BaSrCaRuO6 (space group F-43m) by OFR2 (remark: not the ground state) → net magnetization 0.2 μ_B/atom
YMn2Ga2 (space group P4/nmm) by r²SCAN → net magnetization 1.4 μ_B/atom
Mg3HfTi2Cu6 (space group Cmmm) by r²SCAN → net magnetization 0.1 μ_B/atom
rhombohedral La₂MnNiO₆ by GGA-PBEsol → net magnetization 0.5 μ_B/atom [measured: La2MnNiO6 (B-site ordered monoclinic double perovskite, P21/c): saturation moment per atom 0.425 μB (ceramic, 10 K, SQUID-VSM magnetometry)]
Ag₃CoCu₆Al₂ (space group Cm) by GGA-PBEsol → net magnetization 0.1 μ_B/atom
VW₃S₇Te (space group P3m1) by optB86b-vdW → net magnetization 0.1 μ_B/atom
RhNi₅Cu₄ (space group P4/mmm) by LDA → net magnetization 0.1 μ_B/atom
HCoOCl (space group P63mc), spins up-down-up-down by B3LYP → net magnetization 0.0 μ_B/atom